Computed values

La2Ir3CuAl4 (C222, orthorhombic)
functional: OFR2
DOS within ~0.4 eV of EF: 0.687 states/eV per atom

InGa2Al4N7 (R3m, rhombohedral), neutral point defect V_{Al} (site 3 of 4), supercell size: 42 atoms, reference: pure elements
functional: DFT (PBEsol)
defect formation enthalpy ΔHf: 8.88 eV

(110) AgInSn2 surface (P4/mmm, tetragonal), t_film = 4.7 Å
functional: r2SCAN+SOC
work function φ: 4.50 eV

Hf4InTe8 (R-3m), neutral Te interstitial, 52-atom cell, from the pure elements
functional: r2SCAN+rVV10
defect formation enthalpy ΔHf: 1.38 eV

Sn2Ge3Se2Te3 (R3m, rhombohedral)
functional: TPSSh
theoretical largest gap near EF: 0.535 eV
theoretical HOMO-LUMO energy gap ΔEHL: 0.535 eV

AgCu4Al2 (I4/mmm)
functional: r2SCAN+D3(BJ)-ATM
remark: doubtful: it includes the strain energy of another functional's geometry
formation energy per atom: -0.14 eV/atom

TiNbC (R3m, rhombohedral), neutral point defect V_{Ti} (site 2 of 2), supercell size: 24 atoms, reference: pure elements
functional: MACE-MPA-0 (machine-learned potential)
defect formation enthalpy ΔHf: 4.37 eV

(110) MgZrPdCu surface (F-43m, cubic), t_film = 11.3 Å
functional: EAM (force field)
specific surface energy: 1.39 J/m^2

Ba2AgB2S6 (C2/m, monoclinic)
functional: DFT (PBEsol)
DOS within ~0.4 eV of EF: 0.144 states/eV per atom

La2MoO6 (I4_1/acd, tetragonal), point defect W_{Mo}, 1 in every 4 substituted
functional: r2SCANh
theoretical largest gap near EF: 3.897 eV
theoretical HOMO-LUMO energy gap ΔEHL: 3.897 eV
lab value: La2MoO6 (I41/acd): optical gap = 3.65 eV (at an unstated temperature, by reflection spectroscopy, on a powder)

IrGe2 (C2/m, monoclinic), neutral point defect V_{Ge} (site 3 of 3), 36-atom supercell
functional: DFT (PBEsol)
DOS within ~0.4 eV of EF: 0.416 states/eV per atom

InGa5TeSe5 (Cm), sheet, 2 layers
functional: rVV10
cleavage energy Ecl: 0.33 J/m^2